LDA (VWN) run on alpha-SnSe (Pnma, orthorhombic), shear strain of +2.4% between the [100] and [010] directions finished: calculated minimum direct band gap = 0.859 eV; vs experiment: unstrained SnSe (orthorhombic (GeS-type, Pnma)): smallest direct gap 1.07 eV (single crystal, 20 K, photoreflectance)
HSEsol run on CH5NSe2 (Pc), at 4 GPa finished: calculated minimum direct band gap = 1.590 eV
rVV10 run on monoclinic C12H6Se6 (C2/c, monoclinic) finished: calculated minimum direct band gap = 0.852 eV
HSE06 hybrid DFT run on monoclinic Ba2PbWO6 (C2/m, monoclinic) finished: calculated minimum direct band gap = 3.030 eV
HSE06+D3 run on C24H14N2O2Se2 (P21/c) finished: calculated minimum direct band gap = 1.638 eV
HSE06+D3(BJ) run on trigonal WMoAs2Br2 (P3m1, trigonal), (0001) in-plane biaxial strain of +1% finished: calculated minimum direct band gap = 1.534 eV
r2SCAN meta-GGA run on monoclinic Cs2Rb2AgAuP2 (C2, monoclinic) finished: calculated minimum direct band gap = 1.252 eV
MGGAC run on Sn2PtSe6 (C2/m) finished: calculated minimum direct band gap = 1.585 eV
HSE06 hybrid DFT run on trigonal Mg2PbCl6 (P-31m, trigonal), (0001) biaxial strain, ε∥ = +3%, ε⊥ = 0 finished: calculated minimum direct band gap = 5.186 eV, energy relative to the unstrained structure = 12.45 meV/atom, average of the two in-plane principal stresses (tension taken as positive) = 2.497 GPa
HSE06+D3 run on C14H12N2O4 (P-1), +1.6% biaxial strain in the (001) plane, other dimensions held finished: calculated minimum direct band gap = 4.163 eV, energy relative to the unstrained structure = 0.365 meV/atom, average of the two in-plane principal stresses (tension taken as positive) = 0.792 GPa
TPSSh run on 2H-BaNiO3, (11-20) in-plane biaxial strain of -2% finished: calculated minimum direct band gap = 2.532 eV
DFT (PBEsol) run on Pb7S2Se2Te3 (C2/m) finished: calculated minimum direct band gap = 0.267 eV
DD-RSH-CAM run on hexagonal WO3 (P6/mmm), +2% biaxial strain in the (11-20) plane, other dimensions held finished: calculated minimum direct band gap = 2.602 eV; vs experiment: unstrained WO3 (P21/c): smallest direct gap 3.5 eV (direct optical gap, photoelectrochemical)
HSE06+D3 run on triclinic C4H5N3O5 (P-1, triclinic), (001) in-plane biaxial strain of -1.5% finished: calculated minimum direct band gap = 3.772 eV
HSE06 hybrid DFT run on monoclinic NaSbO2 (C2/c, monoclinic) (remark: doubtful: it relaxed to a cell whose proportions differ from the given one's by over 8%) finished: calculated minimum direct band gap = 2.569 eV, directionally averaged hole effective mass (harmonic mean) = 0.977 m_0
HSE06 hybrid DFT run on orthorhombic Rb2TlAs (Amm2, orthorhombic), using the Cs2TlAs cell parameters finished: calculated minimum direct band gap = 0.653 eV